MoTlOCl4 (C2) by r2SCAN => calculated VBM–CBM gap 0.78 eV
NbCr2C2 (R-3m), uniaxially strained by -0.75% along [1-100] by r2SCAN => calculated VBM–CBM gap 0.00 eV
SnPbGe4 (Imm2), +4.5% shear strain between [010] and [100] by PBEsol => calculated VBM–CBM gap 0.00 eV
KYSe2 (R-3m) by r2SCAN+SOC => calculated VBM–CBM gap 2.16 eV
AlB2N3 (P3m1), +2% equibiaxial strain in (11-20) by evGW0@r2SCAN => calculated VBM–CBM gap 4.62 eV
InAlS3 (R3c) by PBEsol+D3 => calculated VBM–CBM gap 1.43 eV
RhAsS (Pmn21) by HSE06 => calculated VBM–CBM gap 0.83 eV [measured: RhAsS (phase not stated): band gap = 1.2 eV]
Ga2NSb (Pmc21), uniaxially strained by -1.2% along [100] by LDA => calculated VBM–CBM gap 0.00 eV
WSSe (P-3m1), -2.4% equibiaxial strain in (0001) by GW (G₀W₀@HSE06) => calculated VBM–CBM gap 1.49 eV [measured: WSSe (P3m1): optical gap = 1.9 eV (film, 1 layer, 0 K, photoluminescence)]
Cd2Hg3S3Se2 (Imm2) by GW (G₀W₀@r2SCAN) (remark: doubtful: differences from other cells or methods may come from unequal k-meshes, smearings or other settings) => calculated VBM–CBM gap 0.37 eV
Y2ScInN4 (P4mm), +2% equibiaxial strain in (001) by SCAN0 => calculated VBM–CBM gap 2.48 eV
SnAs2Se4 (R-3m) by HSE06 => calculated VBM–CBM gap 0.59 eV
alpha-arsenic telluride, uniaxially strained by -1.5% along [001] by HSE06+D3(BJ) => calculated VBM–CBM gap 0.57 eV [measured: unstrained As2Te3 (C2/m): band gap = 1.0 eV (298 K)]
MgZr2Au (P4mm), at the lattice parameters of MgZr2Rh by PBEsol => calculated VBM–CBM gap 0.00 eV
CsLaO2 (P63/mmc), at the lattice parameters of FrLaO2 by HSE06 => calculated VBM–CBM gap 4.18 eV
vanadium digermanide (I4/mmm), sheared by +5.4% between the [001] and [110] axes by TASK => calculated VBM–CBM gap 0.00 eV
HfTiO4 (I41md) by r2SCAN => calculated VBM–CBM gap 2.78 eV [measured: HfTiO4 (orthorhombic, Pbcn): optical gap = 3.42 eV (film, annealed, indirect allowed transition, XPS Hf:Ti 0.38:0.62, optical absorption)]
ZrWSn2Se4S4 (P-1) by HSE06 => calculated VBM–CBM gap 0.00 eV
FeSnF6 (R-3) by PBEsol => calculated VBM–CBM gap 0.00 eV
TiNbB2 (Pm) by HSE06 => calculated VBM–CBM gap 0.00 eV
Hg3Mg4Se7 (R3) by HSE06 => calculated VBM–CBM gap 1.80 eV
Hf3ScTa4Ga4 (I4mm) by PBEsol => calculated VBM–CBM gap 0.00 eV
LaAlTa2O8 (Cmmm) by PBEsol => calculated VBM–CBM gap 2.64 eV
Rh4NiRuAl6 (I4/mmm) by HSE03 => calculated VBM–CBM gap 0.00 eV
KNaCdSn (F-43m) by r2SCAN => calculated VBM–CBM gap 0.00 eV
CaSiTeO6 (P312) by PBEsol => calculated VBM–CBM gap 3.42 eV
B3P2Sb (Imm2), pressure: 6 GPa by AM05 => calculated VBM–CBM gap 0.51 eV
Sc2InAlN4 (R3m) by optB88-vdW => calculated VBM–CBM gap 1.02 eV
NaHgInBr6 (P312) by TASK => calculated VBM–CBM gap 3.12 eV
SrLa (P-6m2), at the lattice parameters of CaLa by LDA => calculated VBM–CBM gap 0.00 eV
LaPdIn2Si (Imm2) by HSEsol => calculated VBM–CBM gap 0.00 eV
scheelite-type sodium bismuth tungstate (I-4) by LDA => calculated VBM–CBM gap 3.06 eV [measured: NaBiW2O8 (alloy, I41/a): band gap = 3.5 eV (300 K, optical transmission)]